Simulation summary

Calculations on rhombohedral LiAgH2 (R-3m) with LDA yield a ΔE_f of -0.22 eV atom⁻¹.

Calculations on Ba2NaReO6 (Fm-3m) with vdW-DF-C09 (remark: doubtful: it includes the strain energy of another functional's geometry) yield a ΔE_f of -2.68 eV atom⁻¹.

With PBE, we obtain for monoclinic ZrSiN2O (Cm) a ΔE_f of -1.68 eV atom⁻¹.

Calculations on hexagonal ZrSiC2 (P63mc) with PBE yield a ΔE_f of -0.04 eV atom⁻¹.

Calculations on rhombohedral In5P3As2 (R3m) with PBEsol yield a ΔE_f of -0.19 eV atom⁻¹.

Calculations on orthorhombic Pt2GeSi (Pmn21) with r²SCAN (remark: doubtful: it includes the strain energy of another functional's geometry) yield a ΔE_f of -0.57 eV atom⁻¹.

With r²SCAN, we obtain for monoclinic CoPt2NiGe4 (Pm) a ΔE_f of -0.36 eV atom⁻¹.

With PBEsol, we obtain for B3NAsSb (P3m1) a ΔE_f of 0.46 eV atom⁻¹.

With vdW-DF-C09, we obtain for orthorhombic La2FeAlO6 (Pmmm) (remark: doubtful: it includes the strain energy of another functional's geometry) a ΔE_f of -3.17 eV atom⁻¹.

Calculations on tetragonal KNbO3 (P4mm) with SCAN yield a ΔE_f of -2.73 eV atom⁻¹. Measurements on KNbO3 (orthorhombic perovskite, Amm2) find a formation enthalpy of -1336 kJ/mol, or -2.769 eV/atom (powder, 298 K, oxide melt solution calorimetry with thermochemical cycle).

Calculations on PtSi2C2Sn (Imm2) with PBE yield a ΔE_f of -0.04 eV atom⁻¹.

With r²SCAN, we obtain for SnZn2SeTe2 (Cm) a ΔE_f of -0.40 eV atom⁻¹.